{"formula": "Na2LiF3", "sg": "P-3m1", "case": "+2% biaxial strain in the (0001) plane, other dimensions held", "xc": "PET-OMAD-S (machine-learned potential)", "softest optical mode frequency at q = 0 (negative if unstable) [cm-1]": 84.00}
{"formula": "CuCdO2", "sg": "P4/mmm", "xc": "CHGNet 0.3.0 (machine-learned potential)", "softest optical mode frequency at q = 0 (negative if unstable) [cm-1]": -245.6}
{"formula": "TaSi4CGe4", "sg": "R3m", "xc": "GGA-PBEsol", "DOS within ~0.2 eV of EF [states/eV per atom]": 0.401}
{"formula": "B19 IrMo", "experiment": "a = 4.429, b = 2.752, c = 4.804 Å (diffraction, on the paper's own axes)", "xc": "GGA-PBEsol", "mass density [g cm⁻³]": 16.45, "mean nearest-neighbour (NN) spacing [Å]": 2.702, "a [Å]": 4.410, "cell parameter along the b axis [Å]": 2.748, "unit-cell parameter c [Å]": 4.800, "mean distance between the molybdenum site and the 12 closest atoms [Å]": 2.738}
{"formula": "BiAuF4", "sg": "Cmmm", "xc": "RPBE", "remark": "doubtful: it relaxed to a cell whose proportions differ from the given one's by over 8%", "volume [Å3/atom]": 20.2}
{"formula": "InB4P5", "sg": "Cm", "xc": "PET-OMat-S (machine-learned potential)", "bulk modulus B0 [GPa]": 123}
{"formula": "InCu", "sg": "R-3m", "xc": "GGA-PBEsol", "remark": "doubtful", "Fermi-surface average of vF [10⁵ m/s]": 10.54}
{"formula": "Rb2PbSnCl6", "sg": "P4/mmm", "xc": "revPBE+D3(BJ)", "hole eff. mass (directional harmonic avg.) [m_0]": 0.138}
{"formula": "L10 AgAu", "sg": "P4/mmm", "case": "+2% uniaxial strain along [100], other dimensions held", "xc": "r²SCAN", "DOS within ~0.2 eV of EF [states/eV per atom]": 0.273, "Fermi-surface average of vF [10⁵ m/s]": 12.90, "energy difference ΔE with respect to the unstrained lattice [meV atom⁻¹]": 3.108, "uniaxial stress (tension positive) [GPa]": 2.805}
{"formula": "1T-tantalum diselenide", "sg": "P-3m1", "case": "-1.5% (0001) biaxial strain", "xc": "DFT-LDA", "remark": "without LO-TO splitting", "top zone-centre optical mode [cm-1]": 277}
{"formula": "V2Se2Te", "sg": "R3m", "xc": "rev-vdW-DF2", "calculated E_gap [eV]": 0.00}
{"formula": "chromium tribromide", "case": "sheet, in-plane strain: +1.5%, biaxial", "xc": "WC", "ionization potential [eV]": 6.44}
{"formula": "Mn3Zn9B5", "sg": "P-62m", "xc": "GGA-PBE", "formation enthalpy [eV atom⁻¹]": 0.33}
{"formula": "Ru3TaTi2", "sg": "Cmmm", "xc": "optB88-vdW", "calculated E_gap [eV]": 0.00}
{"formula": "LaZnKH6", "sg": "P3m1", "case": "+4.5% shear, axes [0001] and [1-100]", "xc": "r²SCAN+D3(BJ)-ATM", "remark": "without LO-TO splitting", "top zone-centre optical mode [cm-1]": 1358}
{"formula": "Sn2GeSiO8", "sg": "P2/m", "case": "+4.5% (001) biaxial strain", "xc": "rigid-ion Morse (force field)", "energy difference ΔE with respect to the unstrained lattice [meV atom⁻¹]": 47.79, "mean biaxial stress (tension positive) [GPa]": 15.53}